DFT results

## rhombohedral Ni2BaGe (R-3m), (11-20) surface, 8.2 Å film
DFT-LDA results
electron work function: 3.11 eV

## cubic GaCo2Nb (Fm-3m)
DFT (PBEsol) results
theoretical Eg: 0.00 eV

## tetragonal ordered In0.6Ga0.4Te (I4/mmm)
DFT (PBEsol) results
formation enthalpy: -0.25 eV/atom

## tetragonal SnZn3Pt4Ca2 (P-4m2), neutral vacant Zn site (8-fold site), 30-atom cell
HISS results
electronic DOS in a window of about ±0.4 eV centered on the Fermi energy: 0.276 states/eV per atom

## beta-Y2Si2O7
r2SCAN0 results
theoretical largest gap near EF: 7.696 eV
theoretical HOMO-LUMO energy gap ΔEHL: 7.696 eV

## monoclinic Pt3Si (C2/m)
DFT (PBEsol) results
lattice parameter a: 7.704 Å
cell length b: 7.776 Å
unit cell dimension c: 5.379 Å
conventional unit-cell parameter β: 133.5 deg
measured: a = 7.724, b = 7.767, c = 5.39 Å (on the paper's own axes)

## orthorhombic GaZr5HfSb2 (Amm2)
DFT (PBEsol) results
volume: 21.2 A^3/atom

## orthorhombic Ga3Co2Sr (Cmcm), Ni replacing Co, 1 in 8
optB86b-vdW results
electronic DOS in a window of about ±0.4 eV centered on the Fermi energy: 0.694 states/eV per atom

## tetragonal Au2Zr (I4/mmm), (100) surface, 8.9 Å film
BEEF-vdW results
electron work function: 4.38 eV

## Y2NCl3 (Pbcn), S substituting for Cl (3-fold site), 1 in 12
r2SCAN meta-GGA results
total magnetization of the cell: 1 μ_B
maximum spin magnetic moment on a single atom: 0.709 μ_B

## trigonal Bi2SrBaLi2 (P-3m1), (11-20) surface, 4.9 Å film
r2SCAN meta-GGA results
IP: 3.23 eV

## monoclinic CsSiP2O7F (P2_1), Sn replacing P (site 2 of 2), 1 in 8
HSE06 hybrid DFT results
lattice parameter a: 4.645 Å
cell length b: 8.092 Å
unit cell dimension c: 9.890 Å
average nearest-neighbor distance at the 4-coordinate dopant site: 1.937 Å
change in average atomic volume: 2.937 %